Calculated properties

Calculations on α-ClCs (Pm-3m) with r²SCAN0 yield an average volume per atom of 35 Å³ per atom. Experimentally, it has a volume of 35.04 Å³/atom (diffraction).
With B3LYP, we obtain for C15 Ir<sub>2</sub>La a unit-cell edge length a of 7.802 Å. Measurements on it find a = 7.688 Å (C15 Cu2Mg type).
With optB86b-vdW, we obtain for CsCl-type CoZr a unit-cell edge length a of 3.165 Å. Experiment gives CoZr (Pm-3m) a = 3.194 Å (diffraction).
Calculations on NaO<sub>6</sub>ScSe<sub>2</sub> (Pnma) with GGA-PBEsol yield a unit-cell edge length a of 12.701 Å, a length of lattice vector b of 5.508 Å and a lattice parameter c of 8.165 Å. Measurements on it find a = 12.807, b = 5.465, c = 8.141 Å (298 K, diffraction, on the paper's own axes).
Calculations on Co<sub>3</sub>Lu (R-3m) with GGA-PBE yield a site-resolved spin magnetic moment of Lu of 0.16 μ_B and a site-resolved spin magnetic moment of Co of 1.54 μ_B.
With optB86b-vdW, we obtain for sulvanite Cu3VS4 (P-43m) a heat of formation of -0.6 eV per atom.
With LDA, we obtain for Cs<sub>2</sub>HgSe<sub>2</sub> (Pbam) a calculated minimum direct band gap of 1.94 eV. In the lab, it shows an optical gap of 3.0 eV (at an unstated temperature, by diffuse reflectance, on a powder).
Calculations on Cl<sub>2</sub>Cr (Pnnm) with PBE0 yield a site-resolved spin magnetic moment of Cr of 3.44 μ_B. In the lab, it shows an ordered moment of 3.68 μB (for Cr, 4.2 K).
With r²SCAN+D3, we obtain for TlTaS3 (Pnma) a heat of formation of -1.0 eV per atom.
With HISS, we obtain for Br<sub>5</sub>Nb (P-1) (r2SCAN+rVV10 optimized structure) a calculated minimum direct band gap of 2.88 eV.
With LAK, we obtain for rock-salt MnO a site-resolved spin magnetic moment of Mn of 4.24 μ_B. When it is measured, the ordered moment is 4.892 μB (for Mn, bulk).
Calculations on PdSc (Pm-3m) with revPBE+D3 yield a unit-cell edge length a of 3.246 Å. In experiments on it, a = 3.283 Å (experimental lattice constant quoted from earlier work).
Calculations on Si<sub>3</sub>U (Pm-3m) with MS2 yield a unit-cell edge length a of 3.976 Å. As measured, it has a = 4.035 Å (Cu3Au type).
With PBE+D3, we obtain for monoclinic F<sub>6</sub>K<sub>3</sub>Y (remark: the highest polar mode's) a zone-center TO phonon frequency of 399 cm⁻¹.
With optB86b-vdW, we obtain for delta′-Al<sub>3</sub>Li a K<sub>0</sub> of 64 GPa.
With r²SCAN with independent particles and HSE06's gap, at long wavelengths, we obtain for tetragonal CaO<sub>4</sub>W (at the r2SCAN geometry) a refraction index of 1.98 and a birefringence δ of 0.0429. Measurements on CaO4W (I41/a) find a refractive index of 1.92 (tetragonal, anisotropic) and a size of the birefringence of 0.017 (scheelite, at 589 nm).
Calculations on B1 HRb with r²SCAN+D3 yield a heat of formation of -0.3 eV per atom. Experiment gives it a formation enthalpy of -12 kcal/mol (rock-salt, 298 K).
With r²SCAN0, we obtain for LaOBr (P4/nmm) (on the r2SCAN structure) a calculated E<sub>g</sub> of 6.4 eV. Experimentally, it has a band gap of 5.35 eV (powder, diffuse reflectance).
With HSE06, we obtain for tetragonal SrC2 (I4/mmm) an average volume per atom of 19 Å³ per atom. In experiments on it, the volume is 19.09 Å³/atom (diffraction).
Calculations on B33 HfPt (Cmcm) with optB88-vdW yield a unit-cell edge length a of 3.409 Å, a length of lattice vector b of 10.336 Å and a lattice parameter c of 4.282 Å.
Calculations on chalcopyrite CuGaS2 (I-42d) with GGA-PBE yield an ε<sub>∞</sub> of 8.89. Measurements on it find an electronic permittivity of 6.15 (chalcopyrite).
With optB86b-vdW, we obtain for spinel Cr<sub>2</sub>O<sub>4</sub>Zn a heat of formation of -2.0 eV per atom. In experiments on it, the formation enthalpy is -1548.1 kJ/mol, or -2.2921 eV/atom (298 K).
Calculations on ferroelectric LiNbO<sub>3</sub> (R3c) (r2SCAN+rVV10 optimized structure) with r²SCAN (remark: of the electrons alone, at long wavelengths) yield a refraction index of 2.22 and a birefringence δ of 0.0530. Experimentally, it has a refractive index of 2.2 (at 1060 nm, 298 K) and a size of the birefringence of 0.086 (single crystal, at 633 nm).
With vdW-DF-cx, we obtain for Eu<sub>2</sub>O<sub>6</sub>S (C2/c) a unit-cell edge length a of 13.599 Å, a length of lattice vector b of 4.211 Å, a lattice parameter c of 8.160 Å and a lattice parameter β of 107.83 degrees.
Calculations on tetragonal Mo<sub>2</sub>N with BLYP yield a net spin moment of 0.0 μ_B/atom.
Calculations on fluorite-type CoSi<sub>2</sub> with MACE-MPA-0 (a learned potential that was trained on PBE), at its own relaxed structure and not DFT's yield a heat of formation of -0.5 eV per atom. In the lab, it shows a formation enthalpy of -23.6 kcal/mol, or -0.341 eV/atom (CaF2 type, 298 K).
With RPBE, we obtain for filled skutterudite CaFe<sub>4</sub>Sb<sub>12</sub> an average volume per atom of 23 Å³ per atom.
Calculations on CsDyTe<sub>3</sub>Zn (Cmcm) (r2SCAN+rVV10 optimized structure) with G0W0 from r²SCAN (remark: 4f levels left out) yield a calculated E<sub>g</sub> of 2.7 eV. In the lab, it shows a band gap of 2.12 eV (approximate value).
Calculations on H<sub>2</sub>O<sub>7</sub>Ti<sub>3</sub> (C2/m) with RPBE yield an average volume per atom of 13 Å³ per atom. Measurements on H2O7Ti3 (C2/m) find a volume of 11.31 Å³/atom (300 K, diffraction).
With r²SCAN+D3, we obtain for B2 NiTi (Pm-3m) a net spin moment of 0.0 μ_B/atom.
With HSE06+D3, we obtain for MnPSe<sub>3</sub> (R-3) (remark: D3 may have made this false) an average volume per atom of 22 Å³ per atom.
With r²SCAN+rVV10, we obtain for calomel (ClHg) a unit-cell edge length a of 4.411 Å and a lattice parameter c of 11.014 Å. Measurements on it find a = 4.46, c = 10.91 Å (ClHg type).